At the MS2 level, zinc blende tin carbide shows a computed band gap of 0.74 eV.

At the AM05 level, the (101) surface of Zr2Si (I4/mcm) (8.2 Å film) shows a computed band gap of 0.00 eV. Experiment gives bulk Zr2Si (tetragonal, I4/mcm) a band gap of 0 eV (metallic, no gap).

According to r²SCAN, Ir9Ag2Cu (No. 6) has a computed band gap of 0.00 eV.

At the HSE06 level, Cd2MgZnTe4 (P-42m) shows a computed band gap of 2.08 eV.

According to PBEsol, the CsZrBr3(10-10) surface (No. 194) (13.8 Å thick film) has a computed band gap of 0.00 eV.

At the vdW-DF-cx level, a (1 0 0)-oriented surface of FeB2 (iron diboride) (No. 62) (4.8 Å thick film) (remark: doubtful: the gap is so narrow that the bands may be crossed or inverted) shows a computed band gap of 0.10 eV.

According to HSE06@PBE, GeWO5 (Pmma) has a computed band gap of 1.98 eV.

At the r²SCAN level, CoAuSi2 (Pmn21) shows a computed band gap of 0.00 eV.

According to HSE06, an atomically thin sheet of MoSeTe (No. 8) (2-layer stack) has a computed band gap of 1.17 eV.

At the PBE+D3(BJ) level, an atomically thin sheet of red mercuric iodide (thickness 1 layer) shows a computed band gap of 1.84 eV. In experiments on bulk HgI2 (red tetragonal, P42/nmc), the band gap is 2.1 eV (300 K).

At the B3LYP level, Y2In2Sc4AlGa3N12 (No. 5) shows a computed band gap of 3.39 eV.

At the TPSS level, TaV3Nb2N6 (P-6) shows a computed band gap of 0.00 eV.

At the r²SCAN level, the ZrVP(0 0 1) surface (No. 62) (7.8 Å thick film) shows a computed band gap of 0.00 eV.

According to LDA, the CuAl3(0 1 0) surface (No. 12) (8.4 Å thick film) has a computed band gap of 0.00 eV.

At the PBE+D2 level, a (1 0 0)-oriented surface of NaNO2 (sodium nitrite) (No. 44) (8.9 Å thick film) shows a computed band gap of 2.28 eV. As measured, bulk NaNO2 (Imm2) has an optical gap of 3.14 eV (293 K).

According to PBE, a (1 0 0)-oriented surface of AlPO4 (aluminum phosphate) (No. 82) (5.1 Å thick film) has a computed band gap of 5.58 eV. Experimentally, bulk AlPO4 (phase not stated) has an optical gap of 8.1 eV.

According to LDA, the (11-20) surface of SnSi3 (R3m) (12.2 Å film, hydrogen-capped) has a computed band gap of 0.82 eV.

At the PBE level, the Hg2Zn2S3Se(11-20) surface (No. 156) (4.1 Å thick film) shows a computed band gap of 1.81 eV.

According to LAK, the rutile-type silica(1 0 0) surface (6.3 Å thick film) has a computed band gap of 5.37 eV. Experiment gives bulk SiO2 (P42/mnm) an optical gap of 8.75 eV (single crystal, 290 K, optical absorption threshold).

At the LDA level, the (11-20) surface of InBSb2 (P3m1) (8.1 Å film) (remark: doubtful: the gap is so narrow that the bands may be crossed or inverted) shows a computed band gap of 0.13 eV.

At the r²SCAN level, MoWB8 (No. 2) shows a computed band gap of 0.00 eV.

According to PBEsol, Ti4NiPt3Si4 (No. 215) has a computed band gap of 0.85 eV.

At the HSE06 level, a slab model of the (001) surface of TiO2 (titanium dioxide) (~9 Å thick, outermost O replaced by Se) shows a computed band gap of 2.71 eV.

According to HSE06@PBE, the Al2PSb(11-20) surface (No. 156) (18.4 Å thick film) has a computed band gap of 1.29 eV.